DFT results

HSE06@PBE predicts that Va_S (q = 0) in tetragonal GeS₂ (space group No. 122) (supercell of 30 atoms) has a calculated max. energy gap near EF of 2.769 eV and a calculated gap between the highest occupied and lowest unoccupied levels of 2.769 eV. Experiment gives undoped GeS2 (phase not stated) a band gap of 3.4 eV. DFT (PBEsol) gives Cl_O (site 2 of 4) in K₃Ta₂NbO₉ (space group No. 123) (1-in-36 replacement) a calculated max. energy gap near EF of 1.700 eV and a calculated gap between the highest occupied and lowest unoccupied levels of 0.000 eV. DFT (PBE) gives Inᵢ (q = 0) in ordered In₁.₅Ga₀.₅O₃ (space group No. 146) (supercell of 40 atoms) a calculated max. energy gap near EF of 0.841 eV and a calculated gap between the highest occupied and lowest unoccupied levels of 0.000 eV. PBE+D3(BJ) gives Br_S in 2H-WS₂ ((0001)-oriented, in-plane biaxial strain of +2.4%, 1 of 16 sites doped) a calculated max. energy gap near EF of 0.495 eV and a calculated gap between the highest occupied and lowest unoccupied levels of 0.000 eV. Experiment gives WS2 (P63/mmc) a band gap of 1.3 eV (single crystal, p-type). GFN1-xTB (tight binding) gives ordered W₀.₅Mo₀.₅S₁.₇₅Se₀.₂₅ (space group No. 156) a calculated max. energy gap near EF of 1.057 eV and a calculated gap between the highest occupied and lowest unoccupied levels of 1.057 eV. hybrid DFT (HSE06) gives Va_Sn (q = 0) (4-fold site) in spinel Sn₃N₄ (space group No. 227) (supercell of 28 atoms) a calculated max. energy gap near EF of 0.590 eV, a calculated gap between the highest occupied and lowest unoccupied levels of 0.000 eV, a total magnetization of the cell of 4 μ_B and a largest atomic spin magnetic moment of 0.615 μ_B. Experimentally, undoped Sn3N4 (γ, spinel, Fd-3m) has a band gap of 1.6 eV (direct, approximate). DFT-LDA gives Va_Al (q = 0) in Ga₂AlN₃ (space group No. 156) (supercell of 24 atoms) (remark: doubtful: the moment doesn't fit the electron count, so bands are partly filled on this k-mesh) a calculated max. energy gap near EF of 1.619 eV and a calculated gap between the highest occupied and lowest unoccupied levels of 0.000 eV. Measurements on Ga2AlN3 (alloy, P63mc) find a band gap of 4.09 eV (film, photoluminescence peak). DFT (PBEsol) gives Va_Li (q = 0) in ferroelectric LiNbO₃ (supercell of 40 atoms) a calculated max. energy gap near EF of 3.240 eV and a calculated gap between the highest occupied and lowest unoccupied levels of 0.000 eV. In the lab, undoped LiNbO3 (R3c) shows an optical gap of 3.78 eV. hybrid DFT (HSE06) gives NaCrSe₂ (space group No. 166) a calculated max. energy gap near EF of 1.424 eV, a calculated gap between the highest occupied and lowest unoccupied levels of 1.424 eV and a largest atomic spin magnetic moment of 3.058 μ_B. When it is measured, the ordered moment is 2.3 μB (for Cr, neutron diffraction). PBE0@PBE predicts that Zn_Cd (q = 0) in ordered Cd₀.₂₅Zn₀.₇₅O (space group No. 156) (supercell of 32 atoms) has a calculated max. energy gap near EF of 2.634 eV and a calculated gap between the highest occupied and lowest unoccupied levels of 2.634 eV. In the lab, Cd0.25Zn0.75O (alloy, P63mc) shows a band gap of 2.46 eV (film, near-band-edge luminescence). DFT (PBEsol) predicts that GaBP₂ (space group No. 160) has a calculated max. energy gap near EF of 0.293 eV and a calculated gap between the highest occupied and lowest unoccupied levels of 0.293 eV. DFT-LDA predicts that W2Mo2Se3Te5 (space group P3m1) has a calculated max. energy gap near EF of 0.444 eV and a calculated gap between the highest occupied and lowest unoccupied levels of 0.444 eV.